## ordered Ta₀.₆Nb₀.₄ (space group I4/mmm)
PBEsol results
energy of formation: 0.00 eV/atom

## ordered Cd₀.₅Zn₀.₅S₀.₇₅Se₀.₂₅ (space group Cmm2), +2.4% strain applied along the [010] axis
LDA results
volume: 22.3 Å³/atom

## CN2OS2 (space group P212121)
LAK results
mean electron mass: 2.23 m_e

## GaBNAs (space group P-6m2), +0.5% biaxial strain in the (0001) plane
r2SCAN+D3(BJ) results
volume: 16.2 Å³/atom

## ReNi8 (space group I4/mmm)
MACE-MPA-0 (machine-learned potential) results
shear modulus (Hill average): 107.7 GPa
Young's modulus (Hill average): 279.4 GPa
elastic constant C11: 391.2 GPa
elastic constant C12: 105.6 GPa
elastic constant C13: 183.8 GPa
elastic constant C33: 341.0 GPa

## ordered In₀.₅Ga₀.₅S₀.₇₅Se₀.₂₅ (space group R3m)
HLE16 results
hole mass (harmonic mean over directions): 0.778 m_e

## Ba3CaTa2O9 (space group P-3m1)
HSE06 results
remark: without LO-TO splitting
top optical phonon: 839 cm-1

## rhombohedral BiAlO₃, +2.4% (112̄0) biaxial strain
HSE06 results
computed smallest direct gap: 4.193 eV

## Mn₅Cu (space group Cmmm)
SevenNet-0 (machine-learned potential) results
remark: doubtful: it relaxed to a cell whose proportions differ from the given one's by over 8%
lowest optical phonon at the zone centre (negative if imaginary): -82.15 cm⁻¹

## ZnGeTe2 (space group P3m1)
revM06 results
computed band gap: 2.86 eV

## Ti2TaW2N5 (space group P3m1)
HSE06 results
remark: doubtful: it includes the strain energy of another functional's geometry
energy of formation: -0.94 eV/atom

## YCu₃Zn₂ (space group Cmmm)
SCAN results
density of states within about 0.2 eV of the Fermi level: 0.524 states/eV per atom

## GaInAsSb (space group P3m1)
r2SCAN results
remark: without LO-TO splitting
top optical phonon: 254 cm-1

## rutile VO2 (space group P42/mnm), -0.75% biaxial strain in the (110) plane
HSE06 results
remark: doubtful: the result may have an error that comes from the set-up or the analysis
lowest optical phonon at the zone centre (negative if imaginary): -377.7 cm⁻¹

## RbCsSe (space group P4/nmm)
AM05 results
volume: 43.3 Å³/atom

## LiAlTe₂ (lithium aluminum ditelluride) (space group P3̄m1)
PBEsol results
bulk modulus: 41 GPa

## TaFe2Ni (space group P4/mmm), at 2.5 GPa
PBEsol results
computed band gap: 0.00 eV

## HgAl2 (space group Fm-3m), on the lattice of AuAl2
PET-OMat-S (machine-learned potential) results
remark: without LO-TO splitting
top optical phonon: 272 cm-1

## Ba5Mg (space group P4/mmm)
PET-OMat-S (machine-learned potential) results
shear modulus (Hill average): 5.94 GPa
Young's modulus (Hill average): 14.71 GPa
elastic constant C11: 19.03 GPa
elastic constant C12: 2.73 GPa
elastic constant C13: 7.27 GPa
elastic constant C33: 12.20 GPa

## SrLa₂TiO₆ (space group C2/m)
B3PW91 results
computed band gap: 4.94 eV

## In8SnPb (space group C2/m)
PBEsol results
density of states within about 0.2 eV of the Fermi level: 0.442 states/eV per atom

## B₄NP₃ (space group P3m1)
HSE06 results
computed smallest direct gap: 1.432 eV
hole mass (harmonic mean over directions): 0.346 m_e

## CsKPb₂O₃ (space group C2)
LDA results
volume: 22.6 Å³/atom

## orthorhombic Sb2Se3 (space group Pnma), -3% biaxial strain in the (100) plane
rVV10 results
volume: 28.3 Å³/atom
observed: unstrained Sb2Se3 (Pnma): volume 27.09 Å³/atom (diffraction)